Computed values

When rhombohedral ordered Hg₀.₂Cd₀.₈Se in R3m, no. 160 is calculated with PET-MAD-S 1.6 (machine-learned potential), the volume per atom is 29 A^3/atom.
When rhombohedral SiP (silicon phosphide) in R-3m, no. 166 is calculated with r2SCAN+D3(BJ), the volume per atom is 20 A^3/atom. In the lab, SiP (Cmc21) shows a volume of 20.64 Å³/atom (293 K, diffraction).